Calculated properties

## Pt4SeS7, sheet
GLLB-SC results
theoretical band gap: 2.62 eV

## HgZnOSe in P3m1, same cell size and shape as HgZnOS
vdW-DF-cx results
theoretical band gap: 0.00 eV

## InCu7O4 in C2/m
r2SCAN results
theoretical band gap: 0.67 eV

## ordered SnS0.5Se1.5 in P3m1
LDA results
theoretical band gap: 0.37 eV

## HfSnO4 in Cmmm, uniaxial strain ∥ [100]: +2.4%
r2SCAN results
theoretical band gap: 2.91 eV

## ZnHfSi2O7 in C2
mBJ results
theoretical band gap: 6.32 eV

## Mg5Cd2O7 in C2/m, -2% biaxial strain in the (001) plane
HSE06 results
theoretical band gap: 3.29 eV

## laffittite (AgHgAsS3), +1.6% (010) biaxial strain
PBE results
theoretical band gap: 1.19 eV
expt.: unstrained AgHgAsS3 (Cc): optical gap 1.9 eV (at an unstated temperature)